Calculated properties

With r2SCAN, we obtain for Te_P (next to 6 Ru and 3 Ti) in P1 Ru1 Ti1 [P31m, no. 157] (1/9 substitution) an energy of substitution of 2.88 eV.

With PET-MAD-S 1.6 (machine-learned potential), we obtain for the (100) surface of Rh3Pt [I4/mmm] (3.8 Å film) a surface formation energy of 2.61 J/m^2.

With r2SCAN+SOC, we obtain for Ag5 Se6 Sn1(010) surface [C2/m, no. 12] (5.8 Å thick film) a workfunction of 4.90 eV.

With MS2, we obtain for Sn_In in In2 Mg5 Sr1 [Immm, no. 71] (1/6 substitution) a DOS within ~0.4 eV of EF of 0.367 states/eV per atom.

Calculations on vanadium incorporated on the Sn sublattice in Cu3Au-type Ni₃Sn (1/8 substitution) with PBEsol yield an energy of substitution of -0.05 eV.

Calculations on MgCdHg2S4 [I-42m] with PET-OMAD-S (machine-learned potential) yield an E_f of -0.60 eV per atom.

With PBEsol, we obtain for the (110) surface of In5S7 [C2/m] (3.6 Å film) a surface formation energy of 0.37 J/m^2.

Calculations on Cl_S (site 1 of 2) in ordered CdS₀.₆Se₀.₄ [Immm, no. 71] (1/9 substitution) with PBEsol (remark: doubtful: it relaxed to a cell whose proportions differ from the given one's by over 8%) yield a DOS within ~0.4 eV of EF of 0.075 states/eV per atom.

With SCAN+rVV10, we obtain for Cd_Ta in magnesium tantalate (MgTa₂O₆) [P4₂/mnm, no. 136] (1/8 substitution) (remark: doubtful: it includes the strain energy of another functional's geometry) an energy of substitution of 12.37 eV.

Calculations on Pb3 S1 Se2(112̄0) surface [P3̄m1, no. 164] (4.3 Å thick film) with r2SCAN yield a ⟨dNN⟩ of 2.772 angstrom, a slab thickness between the outermost nuclei of 2.074 angstrom and a shortest interatomic distance of 2.714 angstrom.

Calculations on Br5 Cl1 K2 S1 [I4mm, no. 107] with PBEsol yield an E_f of -0.97 eV per atom.

With HSE06, we obtain for neutral V_P (site 3 of 4) in Al1 B2 Ga1 P4 [Cm, no. 8] (supercell size: 32 atoms) a calculated maximum bandgap in the neighbourhood of the Fermi energy of 0.376 eV and a calculated highest occupied to lowest unoccupied eigenvalue gap of 0.000 eV.

With PBEsol, we obtain for a neutral Se interstitial in Hg6SSe5 [Cm] (24-atom cell) a displacement d_max of the most displaced host atom of 1.258 angstrom.

With BEEF-vdW, we obtain for Sn substituting for Ga (site 3 of 3) in Y4ZnGa3 [Pmm2] (1 in 12) a DOS within ~0.4 eV of EF of 0.971 states/eV per atom.

Calculations on Cu_Co (site 5 of 6) in Co6 Ni1 Pd1 [P3m1, no. 156] (with 16.7% copper) with optB88-vdW yield a DOS within ~0.4 eV of EF of 1.013 states/eV per atom, a spin polarization near EF of -60.58 %, a total spin magnetic moment of the cell of 9.003 μB and a maximum local spin moment of 1.745 μB.

Calculations on the (010) surface of LaTaN2O [Pbcm] (8.4 Å film) with HISS yield a calculated minimum vertical band gap of 3.376 eV. Experimentally, bulk LaTaN2O (alloy, Imma) has a band gap of 2.0 eV (optical measurement).

Calculations on Ag3 Al2 Cu1(110) surface [P4mm, no. 99] (8.6 Å thick film) with r2SCAN yield a ⟨dNN⟩ of 2.632 angstrom, a slab thickness between the outermost nuclei of 6.413 angstrom and a shortest interatomic distance of 2.424 angstrom.

Calculations on Nb_Zn (site 2 of 2) in zinc orthovanadate (Zn₃V₂O₈) [Cmce, no. 64] (1/6 substitution) with LDA+U yield a total spin magnetic moment of the cell of 3 μB and a maximum local spin moment of 0.857 μB.

With SevenNet-0+D3(BJ) (machine-learned potential), we obtain for Zr substituting for Ti in Mg2TiO4 [P4122] (1 in 4) an energy of substitution of -0.20 eV.

Calculations on Al2 O1 Sc6 [Fm3̄m, no. 225] with r2SCAN yield an average volume per atom of 19.1 Å³ per atom.

With HSE06, we obtain for Mo1 Nb2 W8(001) surface [C2/m, no. 12] (20.5 Å thick film) a calculated band gap of 0.00 eV.

Calculations on neutral Al_Ge in Al3 Au4 Ge1 Sr2 [P4̄m2, no. 115] (supercell size: 40 atoms) with PBEsol yield a DOS within ~0.4 eV of EF of 0.420 states/eV per atom.

With PET-OMat-S (machine-learned potential), we obtain for neutral Ag_Mo (8-fold site) in Ag1 Mo3 [Cmmm, no. 65] (Mo-rich limit, 36-atom supercell) a formation energy E_f of 1.17 eV.

Calculations on neutral V_Sc (next to 3 Ag, 1 Cu, 4 Pt and 6 Sc) in Ag1 Cu1 Pt2 Sc4 [R3̄m, no. 166] (supercell size: 32 atoms) with HSE06 yield a DOS within ~0.4 eV of EF of 0.542 states/eV per atom.

Calculations on CuZnAs [P63mc] with r2SCAN yield an average volume per atom of 17.7 Å³ per atom.

With HSE06, we obtain for Li substituting for Sn in L12 Pt3Sn [Pm-3m] (1 in 8) an energy of substitution of 0.41 eV.

Calculations on Fe_Ge (3-fold site) in Ge2 N4 Zr1 [R3m, no. 160] (1/8 substitution) with LDA yield a total spin magnetic moment of the cell of 4 μB and a maximum local spin moment of 3.030 μB.

With PET-MAD-S 1.6 (machine-learned potential), we obtain for In6NP3As2 [Cm] a Debye temperature from elastic constants of 272.4 K.

With HSE06, we obtain for Bi_Ge in Ge2 Si1 Ti3 Zr3 [P31m, no. 157] (1/12 substitution) a DOS within ~0.4 eV of EF of 0.435 states/eV per atom.

Calculations on Ni1 Pd5 [R32, no. 155] with GAM yield a magnetic moment per atom of 0.43 μB/atom.

Calculations on Nb1 O4 Rh1 [P2/c, no. 13] with r2SCAN+D3(BJ) yield a me* of 0.76 m0.

Calculations on Al4 Ni1 Pt1 Ru2(110) surface [P4/mmm, no. 123] (6.4 Å thick film) with vdW-DF3-opt1 yield a workfunction of 5.00 eV.